Calculated properties

At the DFT (r2SCAN) level, YThCTe [R3m, No. 160] shows a volume of 23.8 Å³/atom.
According to r2SCAN+rVV10, CrOBr2 [C2/m] has a volume of 20.1 Å³/atom.
According to r2SCAN+rVV10, Rb2PbF4 [I4/mmm, No. 139] has a volume of 22.7 Å³/atom.
At the r2SCAN+rVV10 level, PbScInS4 [Pnma, No. 62] shows a volume of 21.7 Å³/atom.
According to DFT (PBE), NbPt3 [Pmmn, No. 59] has a volume of 15.9 Å³/atom. Experiment gives NbPt3 (P21/m) a volume of 15.35 Å³/atom (diffraction).
At the r2SCAN+rVV10 level, stibiotantalite (TaSbO4) shows a volume of 13.3 Å³/atom. Measurements on TaSbO4 (Pnna) find a volume of 13.37 Å³/atom (diffraction).
At the HSE06+D3 level, Al2Se3 [Cc] shows a volume of 23.7 Å³/atom. Experimentally, it has a volume of 24.63 Å³/atom (diffraction).
At the r2SCAN+rVV10 level, Na5AuSb2 [R-3m] shows a volume of 26.8 Å³/atom.
At the DFT (r2SCAN) level, osbornite (titanium nitride) shows a volume of 9.5 Å³/atom. Experimentally, it has a volume of 9.49 Å³/atom (diffraction).
According to r2SCAN+D4, HfAsI [P2_1/m, No. 11] (nonmagnetic calculation) has a volume of 30.6 Å³/atom.
At the rev-vdW-DF2 level, bismuth monobromide [C2/m, No. 12] shows a volume of 35.1 Å³/atom.
According to DFT (r2SCAN), Ca3Zr2TiO9 [P3c1, No. 158] has a volume of 12.6 Å³/atom.
At the hybrid DFT (HSE06) level, zirconium nitride fluoride [P2_1/c, No. 14] shows a volume of 12.6 Å³/atom.
According to DFT (r2SCAN), Sc2IrH2 [I4/mmm, No. 139] has a volume of 12.0 Å³/atom.
According to DFT (r2SCAN), NaZn2Ga2 [I4/mmm, No. 139] has a volume of 18.8 Å³/atom.
According to r2SCAN+rVV10, rock-salt thallium chloride [Fm-3m, No. 225] has a volume of 32.2 Å³/atom. Measurements on TlCl (Pm-3m) find a volume of 29.68 Å³/atom (diffraction).
At the rev-vdW-DF2 level, K4Na2O [I4/mmm, No. 139] shows a volume of 42.8 Å³/atom.
According to r2SCAN+rVV10, RbZr4S8 [I4/m, No. 87] has a volume of 24.1 Å³/atom.
At the DFT (r2SCAN) level, ThN6 [P6_3/m, No. 176] shows a volume of 18.0 Å³/atom.
According to DFT (r2SCAN), LiScCu2P2 [P-3m1, No. 164] has a volume of 14.0 Å³/atom.
According to r2SCAN+rVV10, KTiPSe5 [C2/m, No. 12] has a volume of 27.5 Å³/atom.
At the r2SCAN+D4 level, Ag2HgGeF8 [P2, No. 3] shows a volume of 14.9 Å³/atom.
At the r2SCAN+rVV10 level, Na2MgH4 [Cmce] shows a volume of 12.0 Å³/atom.
According to DFT (r2SCAN), CsCl-type LiPd [Pm-3m, No. 221] has a volume of 13.1 Å³/atom. As measured, LiPd (Pm-3m) has a volume of 13.31 Å³/atom (diffraction).